RhIrAl₂ (Fm3̄m, no. 225) was studied in DFT-PBEsol, where its DOS within ~0.2 eV of E_F equals 0.332 states/eV per atom, its average Fermi velocity equals 4.451 10⁵ m/s, its arithmetic mean of the Voigt and Reuss shear moduli equals 98.90 GPa, its Hill-averaged Young's modulus equals 259.4 GPa, its elastic stiffness constant C11 equals 318.4 GPa and its elastic stiffness constant C12 equals 185.1 GPa.
Ag₅Cu₃ (P4/mmm, no. 123) was studied in DFT (LDA) (remark: doubtful: it includes the strain energy of another functional's geometry), where its formation energy per atom equals 0.1 eV per atom.
BaSr₃SbBr₅ (Imm2, no. 44) was studied in DFT (r2SCAN), where its cell volume per atom equals 38 Å³ per atom.
ScGe₂InSe₅ (P3m1, no. 156) was studied in HSE12s, where its calculated bandgap energy equals 0.0 eV.
Within hybrid DFT (HSE06), SrCo₂P₂ (P3₂21, no. 154) is found to have a formation energy per atom of -0.6 eV per atom.
Within DFT (r2SCAN), La₂Au₄ZnGaIn₂ (C222, no. 21) is found to have a formation energy per atom of -0.7 eV per atom.
half-Heusler ScNiSb was studied in PBEsol+DMFT, where its maximum PM-phase persistent d-shell moment equals 0.020 Bohr magnetons and its max. instantaneous d moment equals 0.953 Bohr magnetons.
Within PBEsol+SOC, MgTiAuZn (F4̄3m, no. 216) (in the MgZrAuZn lattice) (remark: without LO-TO splitting) is found to have a highest optical phonon frequency at Γ of 233 cm-1.
Within DFT (r2SCAN), Cs₄AgI₃ (Cmmm, no. 65) (at 8 GPa) is found to have a wavenumber of the lowest-lying optical phonon at the Brillouin zone centre (negative if imaginary) of -46.60 cm-1.
Within DFT (LDA), FeGe (iron germanide) (Pm3̄m, no. 221) (remark: doubtful) is found to have a DOS within ~0.4 eV of E_F of 0.619 states/eV per atom.
Within rSCAN, Ti4AlN2S (P-6m2) is found to have a cell volume per atom of 13 Å³ per atom.
Within DFT (LDA), In3GaAsPSb2 (Cm) (-1% biaxial strain in the (001) plane) is found to have a ΔE vs. the undeformed cell of 1.693 meV atom⁻¹ and an average in-plane stress (tensile positive) of -0.971 GPa.
Within DFT (r2SCAN), InAl₃Sb₄ (I4̄2m, no. 121) is found to have a lattice constant a of 6.268 angstrom, a lattice constant c of 12.53 angstrom, a crystal density of 4.609 g cm⁻³, an average distance from each atom to its closest neighbor of 2.692 angstrom and an avg. distance from Al to its 4 NNs of 2.680 angstrom.
Within SevenNet-l3i5 (machine-learned potential), Ta₂Mo₄CrWN₄ (I4mm, no. 107) is found to have a cell volume per atom of 12 Å³ per atom.
Sr3S2Se (P-3m1) was studied in DFT-PBEsol, where its bulk modulus B_0 equals 50 GPa.
Na₃HF₂ (Immm, no. 71) was studied in SevenNet-0 (machine-learned potential), where its bulk modulus B_0 equals 32 GPa.
N₂H₈AtCl (F4̄3m, no. 216) (at 1.5 GPa) was studied in DD-RSH-CAM, where its calculated E_g (direct) equals 6.224 eV.
Within hybrid DFT (HSE06), Ta₂V₃ (Fmmm, no. 69) (at 12 GPa) is found to have a DOS within ~0.2 eV of E_F of 0.904 states/eV per atom.
BaTiMnP2O (Pmmm) was studied in PBEsol+DMFT, where its maximum PM-phase persistent d-shell moment equals 3.569 Bohr magnetons and its max. instantaneous d moment equals 3.748 Bohr magnetons.
Within hybrid DFT (HSE06), chalcopyrite copper indium telluride ((110) in-plane biaxial strain of -1.5%, no out-of-plane cell relaxation) is found to have a calculated E_g (direct) of 1.091 eV, a ΔE vs. the undeformed cell of 4.923 meV atom⁻¹ and an average in-plane stress (tensile positive) of -1.769 GPa. Experiment gives unstrained CuInTe2 (I-42d) a band gap of 1.06 eV.
Cu2Sc2SeSTe2 (C2) (on the lattice of Cu2Ga2SeSTe2) was studied in MACE-MPA-0+D3(BJ) (machine-learned potential) (remark: without LO-TO splitting), where its highest optical phonon frequency at Γ equals 384 cm-1.
InAl₂PSb₂ (P3m1, no. 156) was studied in MGGAC, where its calculated E_g (direct) equals 0.736 eV.
alpha-silver gallium oxide (R3̄m, no. 166) was studied in DFT (LDA), where its calculated bandgap energy equals 0.7 eV. In the lab, it shows a band gap of 2.38 eV (α, delafossite).
Within DFT (r2SCAN), Nb₃Rh (Pm3̄n, no. 223) (uniaxial strain ∥ [110]: +1%) is found to have a cell volume per atom of 17 Å³ per atom. As measured, unstrained Nb3Rh (Pm-3n) has a volume of 16.73 Å³/atom (diffraction).